Computed values

Sn2As2Te5 (space group P-3m1), -2% biaxial strain in the (0001) plane / HSE / theoretical direct band gap 0.331 eV
NiWO4 (space group P2/c), +1.5% biaxial strain in the (010) plane / GGA-PBEsol (remark: not the ground state) / maximum spin magnetic moment on a single atom 1.535 μ_B / strain energy 4.064 meV atom⁻¹ / mean biaxial stress (tension positive) 4.117 GPa [measured: unstrained NiWO4 (P2/c): ordered moment = 2.25 μB (single crystal, for Ni, single-crystal neutron diffraction)]
SrSnH6 (space group Fm-3m) / HSE / cell volume per atom 18.8 Å³ per atom
PoAlGaO4 (space group I-4m2) / BLYP / effective mass of electrons 0.49 m_e
SBr (space group Aea2), at 6 GPa / HISS+SOC / theoretical direct band gap 3.370 eV
HfZrSi (space group Ima2) / HSE (remark: without LO-TO splitting) / top zone-centre optical mode 344 cm⁻¹
TiTa3N4 (space group P-6m2), on the lattice of TiMo3N4 / HSE / DOS within ~0.2 eV of EF 0.293 states/eV per atom
TiNbMoAl (space group P4mm) / GGA-PBEsol / cell volume per atom 16.0 Å³ per atom
InAl2As2Sb (space group P3m1) / GGA-PBEsol / hole effective mass (harmonic mean over directions) 0.118 m_e / Voigt–Reuss–Hill shear modulus 30.63 GPa / E_VRH 78.38 GPa / second-order elastic constant C11 105.6 GPa / second-order elastic constant C12 38.37 GPa
Y2ZnAl (space group P4/mmm) / HSE12s / DOS within ~0.2 eV of EF 0.493 states/eV per atom / ⟨vF⟩ 4.588 10⁵ m/s / Voigt–Reuss–Hill shear modulus 44.90 GPa / E_VRH 109.0 GPa / second-order elastic constant C11 96.34 GPa / second-order elastic constant C12 43.99 GPa
SrNbO2 (space group R-3m) / vdW-DF-C09 / cell volume per atom 12.9 Å³ per atom
AgCuMgSnTe4 (space group I-4) / HSE / theoretical bandgap energy 0.90 eV
CaRhPtO6 (space group P312) / HSE / Voigt–Reuss–Hill shear modulus 47.71 GPa / E_VRH 125.1 GPa / second-order elastic constant C11 235.8 GPa / second-order elastic constant C12 120.7 GPa / second-order elastic constant C13 70.58 GPa / second-order elastic constant C33 108.1 GPa
ferroelectric orthorhombic HfO2, +3.6% shear strain between [100] and [010] / HSE / theoretical bandgap energy 5.99 eV [measured: HfO2 (phase not stated): band gap = 5.6 eV (approximate, gate dielectric)]
ordered W0.25Mo0.75 (space group Immm), on the lattice of TiMo3 / GGA-PBEsol / resistivity ρ at 300 K 5.3 micro-ohm cm
NaIn3P2Te2 (space group P-4m2), -2% biaxial strain in the (001) plane / HSE / theoretical bandgap energy 1.09 eV